Simulation summary

1. Ca1 Fe1 Ir1 P2 (I-4m2, No. 119): r²SCAN average DOS within approximately ±0.2 eV of the Fermi level 0.316 states/eV per atom, polycrystalline shear modulus in the Voigt-Reuss-Hill approximation 90.25 GPa, VRH Young's modulus 215.9 GPa, elastic stiffness c11 304.9 GPa, elastic stiffness c12 109.3 GPa, elastic stiffness c13 63.76 GPa
2. Hg4SSe2Te (P-4m2): PET-OMAD-S (machine-learned potential) volume 29.3 Å³/atom
3. Bi2 O7 Si2 (C2/m, No. 12), +0.5% biaxial strain parallel to (001): GW (G₀W₀@HSE06) calculated minimum direct band gap 4.180 eV
4. Co1 Mn1 O4 (P21, No. 4): optB88-vdW (remark: doubtful) average DOS within approximately ±0.4 eV of the Fermi level 0.521 states/eV per atom, spin polarization near the Fermi level 70.15 %, largest local magnetic moment (spin contribution) 2.673 μB
5. KInI3 (R-3): N12 elastic stiffness c13 8.45 GPa, elastic stiffness c33 14.31 GPa, elastic stiffness c44 5.39 GPa, Poisson's ratio (Voigt–Reuss–Hill average) 0.329, isotropic aggregate V_P 2.055 km s⁻¹, transverse elastic wave velocity in the polycrystal 1.037 km s⁻¹
6. Mn2 S6 Ti1 (C2/m, No. 12), 2 GPa: rev-vdW-DF2 volume 17.2 Å³/atom
7. Co1 Mg1 Sn2 (Cmcm, No. 63): vdW-DF2 volume 21.6 Å³/atom
8. titanium orthosilicate (Cmmm, No. 65): r²SCAN electron band mass 0.92 mₑ
9. SrSb4O6Br2 (I4/mmm), +0.75% biaxial strain in the (001) plane: r2SCAN+D3(BJ)-ATM calculated bandgap 0.28 eV
10. Ba1 Ge1 Pt1 (P213, No. 198), -3% biaxial strain parallel to (001): PET-OMat-S (machine-learned potential) volume 26.5 Å³/atom; vs lab value: unstrained Ba1 Ge1 Pt1 (P213): volume = 25.59 Å³/atom (diffraction)
11. C4H10F4SnS2 (P21/c): HSE06+D3 electron band mass 2.63 mₑ
12. Ag6 Cd1 In1 (P4/mmm, No. 123): PET-OMat-S (machine-learned potential) ΔH_f -0.06 eV atom⁻¹
13. RuAg2Cu3 (P3m1), -1.2% biaxial strain in the (0001) plane: PBEsol average DOS within approximately ±0.2 eV of the Fermi level 0.635 states/eV per atom, spin polarization near the Fermi level 0.82 %, avg. in-plane stress (+ = tension) -4.524 GPa
14. Er1 La1 Mg2 (Fm-3m, No. 225): HSE06 largest local magnetic moment (spin contribution) 3.012 μB
15. M'-lutetium tantalate, -1.5% biaxial strain parallel to (010): r²SCAN electron band mass 1.89 mₑ
16. HfZrInAl (P4mm): PBEsol (remark: without LO-TO splitting) highest Γ-point phonon frequency 306 cm-1
17. V4Mo3Ni (P4/mmm): LDA average DOS within approximately ±0.2 eV of the Fermi level 1.148 states/eV per atom, largest local magnetic moment (spin contribution) 0.000 μB
18. Mn3Co5 (Pmm2), +4.5% biaxial strain in the (001) plane: PBEsol (remark: doubtful) volume 10.6 Å³/atom
19. Mn5 Ni7 (Cmmm, No. 65): PBEsol (remark: doubtful) average DOS within approximately ±0.4 eV of the Fermi level 1.148 states/eV per atom, spin polarization near the Fermi level 2.15 %, polycrystalline shear modulus in the Voigt-Reuss-Hill approximation 104.0 GPa, VRH Young's modulus 261.8 GPa, largest local magnetic moment (spin contribution) 2.856 μB, Poisson's ratio (Voigt–Reuss–Hill average) 0.258
20. Al4 Ni5 W1 (P4/mmm, No. 123): HSEsol calculated bandgap 0.00 eV
21. As1 Ba1 Sb1 (P21/m, No. 11): LDA (remark: doubtful) average DOS within approximately ±0.2 eV of the Fermi level 0.339 states/eV per atom
22. MnCo2Pb (Fm-3m), +1.5% uniaxial strain along [001], other dimensions held: PBEsol net spin moment 1.28 Bohr magnetons per atom
23. ordered Ba3As1.5P0.5 (Cm, No. 8): PBEsol (remark: doubtful: the gap is so narrow that the bands may be crossed or inverted) calculated bandgap 0.12 eV
24. As1 In2 P1 S6 (Pmmn, No. 59): AM05 (remark: doubtful: it includes the strain energy of another functional's geometry) ΔE vs. Imm2 order -0.105 meV atom⁻¹
25. K2AlF6 (P-3m1), at 15 GPa: PBEsol a-axis lattice constant 5.262 angstrom, c-axis lattice parameter 4.083 angstrom, ρ 3.717 g/cm^3, avg. NN distance r_NN 1.940 angstrom
26. Co1 Rh5 (P-3m1, No. 164), -0.5% biaxial strain parallel to (0001): MACE-MPA-0 (machine-learned potential) volume 13.7 Å³/atom
27. strontium tellurite (P21/c, No. 14): PBEsol calculated minimum direct band gap 3.704 eV
28. Co2AsO6 (P-31m): r²SCAN average DOS within approximately ±0.2 eV of the Fermi level 0.464 states/eV per atom, spin polarization near the Fermi level -93.15 %, largest local magnetic moment (spin contribution) 0.277 μB
29. Ba1 F1 Sc1 Te2 (P4/mmm, No. 123): PBEsol ΔH_f -2.14 eV atom⁻¹
30. S4 Se2 W2 Zr1 (P-3m1, No. 164): rev-vdW-DF2 average DOS within approximately ±0.2 eV of the Fermi level 0.297 states/eV per atom
31. Ga2 N1 P3 Sb2 (P3m1, No. 156): HSE06 calculated bandgap 0.00 eV
32. Mn1 Ni3 Sc2 (Cmmm, No. 65), under uniaxial strain of +1.6% in the [001] direction: LDA average DOS within approximately ±0.2 eV of the Fermi level 0.770 states/eV per atom, spin polarization near the Fermi level -30.37 %, largest local magnetic moment (spin contribution) 3.188 μB